Simulation summary

| compound | symmetry | system | observed | theory | remark | result |
|---|---|---|---|---|---|---|
| rhombohedral Ga3In5N4As4 | No. 160 | - | - | PET-MAD-S 1.6 (machine-learned potential) | - | wavenumber of the lowest-lying optical phonon at the Brillouin zone centre (negative if imaginary) 25.24 cm⁻¹ |
| rhombohedral ZnPd2PtSc4 | No. 166 | - | - | DFT-PBEsol | - | wavenumber of the lowest-lying optical phonon at the Brillouin zone centre (negative if imaginary) 59.67 cm⁻¹ |
| Ti2Ru2Co2ZnAl | P-4m2 | - | - | SevenNet-0 (machine-learned potential) | - | wavenumber of the lowest-lying optical phonon at the Brillouin zone centre (negative if imaginary) 96.11 cm⁻¹ |
| half-Heusler titanium cobalt antimonide | - | - | - | DFT-PBEsol | - | wavenumber of the lowest-lying optical phonon at the Brillouin zone centre (negative if imaginary) 238.3 cm⁻¹; direction-averaged optical dielectric constant 19.84; long-wavelength index of refraction (isotropic average) 4.454; birefringence n∥ − n⊥ relative to the optic axis 0.000 |
| monoclinic C8H18N2Te4 | No. 12 | under 1 GPa | - | r2SCAN+D3(BJ) | - | wavenumber of the lowest-lying optical phonon at the Brillouin zone centre (negative if imaginary) -56.74 cm⁻¹ |
| C2H4N4 | P21/c | - | - | rVV10 | - | wavenumber of the lowest-lying optical phonon at the Brillouin zone centre (negative if imaginary) 40.23 cm⁻¹ |
| tetragonal FeMn3Pt4 | No. 139 | - | - | DFT-PBEsol | not the ground state | wavenumber of the lowest-lying optical phonon at the Brillouin zone centre (negative if imaginary) 62.83 cm⁻¹ |
| Pb2CdS3 | I4/mmm | - | - | SevenNet-0 (machine-learned potential) | - | wavenumber of the lowest-lying optical phonon at the Brillouin zone centre (negative if imaginary) -52.93 cm⁻¹ |
| B4P3As | I-42m | - | - | DFT-PBEsol | - | wavenumber of the lowest-lying optical phonon at the Brillouin zone centre (negative if imaginary) 251.7 cm⁻¹ |
| monoclinic C22H18N2O2S4 | No. 14 | under 2 GPa | - | HSE06+D3(BJ) | doubtful: the cell isn't fully relaxed | wavenumber of the lowest-lying optical phonon at the Brillouin zone centre (negative if imaginary) 29.03 cm⁻¹ |
| monoclinic Mg6TeSe5 | No. 12 | - | - | PET-OMat-S (machine-learned potential) | - | wavenumber of the lowest-lying optical phonon at the Brillouin zone centre (negative if imaginary) 63.71 cm⁻¹ |
| hexagonal InCuAgY3Al3 | No. 174 | - | - | PET-MAD-S 1.6 (machine-learned potential) | - | wavenumber of the lowest-lying optical phonon at the Brillouin zone centre (negative if imaginary) 97.42 cm⁻¹ |
| orthorhombic Sn2CaBaO6 | No. 38 | - | - | rigid-ion Morse (force field) | - | wavenumber of the lowest-lying optical phonon at the Brillouin zone centre (negative if imaginary) -33.33 cm⁻¹ |
| monoclinic MgAu2SiS3Se | No. 8 | - | - | DFT-PBEsol | - | wavenumber of the lowest-lying optical phonon at the Brillouin zone centre (negative if imaginary) 26.55 cm⁻¹; threshold energy for strong absorption (10 per micrometer) 2.028 eV; power reflection coefficient at 589 nm 31.93 %; refractive index at 589 nm 3.517; extinction coefficient k at 589 nm 0.513; refractive index at 193 nm 2.131 |
| cubic AlAuBaH6 | No. 216 | - | - | PET-MAD-S 1.6 (machine-learned potential) | - | wavenumber of the lowest-lying optical phonon at the Brillouin zone centre (negative if imaginary) -230.1 cm⁻¹ |
| tetragonal CuK3S2 | No. 141 | - | - | PET-MAD-S 1.6 (machine-learned potential) | - | wavenumber of the lowest-lying optical phonon at the Brillouin zone centre (negative if imaginary) -28.05 cm⁻¹ |
| monoclinic dibarium trisilicate | No. 4 | - | Ba2Si3O8 (P21/c): refractive index 1.617 (powder, at 656 nm, least principal value, immersion) | DFT-PBEsol | - | wavenumber of the lowest-lying optical phonon at the Brillouin zone centre (negative if imaginary) 48.73 cm⁻¹; direction-averaged optical dielectric constant 2.876; long-wavelength index of refraction (isotropic average) 1.696 |
| monoclinic Sn2Zn2SiO8 | No. 12 | - | - | MACE-MPA-0 (machine-learned potential) | - | wavenumber of the lowest-lying optical phonon at the Brillouin zone centre (negative if imaginary) -207.1 cm⁻¹ |
| Ga2Al4N3P3 | Cm | - | - | PET-OMAD-S (machine-learned potential) | - | wavenumber of the lowest-lying optical phonon at the Brillouin zone centre (negative if imaginary) 84.88 cm⁻¹ |
| orthorhombic MgCuRbS2 | No. 67 | - | - | DFT (r2SCAN) | - | wavenumber of the lowest-lying optical phonon at the Brillouin zone centre (negative if imaginary) -34.41 cm⁻¹ |
| hexagonal SrNa4CO | No. 187 | - | - | MACE-MPA-0 (machine-learned potential) | - | wavenumber of the lowest-lying optical phonon at the Brillouin zone centre (negative if imaginary) -104.3 cm⁻¹ |
| rhombohedral RhKCl6 | No. 148 | - | - | DFT-PBEsol | - | wavenumber of the lowest-lying optical phonon at the Brillouin zone centre (negative if imaginary) 74.85 cm⁻¹ |
| PtRuNi2Al4 | Amm2 | - | - | MACE-MPA-0 (machine-learned potential) | - | wavenumber of the lowest-lying optical phonon at the Brillouin zone centre (negative if imaginary) 94.74 cm⁻¹ |
| tetragonal SnBa4 | No. 87 | - | - | PET-OMAD-S (machine-learned potential) | doubtful: it relaxed to a cell whose proportions differ from the given one's by over 8% | wavenumber of the lowest-lying optical phonon at the Brillouin zone centre (negative if imaginary) 44.83 cm⁻¹ |
| tetragonal Rb2HCl | No. 123 | - | - | DFT (r2SCAN) | - | wavenumber of the lowest-lying optical phonon at the Brillouin zone centre (negative if imaginary) 34.61 cm⁻¹ |
| tetragonal Al3AgHg4 | No. 123 | - | - | hybrid DFT (HSE06) | - | wavenumber of the lowest-lying optical phonon at the Brillouin zone centre (negative if imaginary) -36.26 cm⁻¹ |
| tetragonal Ni2BaSb2 | No. 139 | - | - | SevenNet-0 (machine-learned potential) | - | wavenumber of the lowest-lying optical phonon at the Brillouin zone centre (negative if imaginary) -49.68 cm⁻¹ |
| tetragonal PbCu7 | No. 139 | - | - | DFT (r2SCAN) | - | wavenumber of the lowest-lying optical phonon at the Brillouin zone centre (negative if imaginary) 54.18 cm⁻¹ |
| hexagonal AlNiTi | No. 194 | - | - | PET-OMat-S (machine-learned potential) | - | wavenumber of the lowest-lying optical phonon at the Brillouin zone centre (negative if imaginary) 63.48 cm⁻¹ |
| monoclinic Bi2Sr2O7 | No. 12 | - | - | PET-OMat-S (machine-learned potential) | - | wavenumber of the lowest-lying optical phonon at the Brillouin zone centre (negative if imaginary) -58.75 cm⁻¹ |
| trigonal Ga2Co4Fe3 | No. 164 | - | - | SevenNet-l3i5 (machine-learned potential) | - | wavenumber of the lowest-lying optical phonon at the Brillouin zone centre (negative if imaginary) 80.55 cm⁻¹ |
| In4AlP3As2 | Imm2 | - | - | PET-OMAD-S (machine-learned potential) | - | wavenumber of the lowest-lying optical phonon at the Brillouin zone centre (negative if imaginary) 46.24 cm⁻¹ |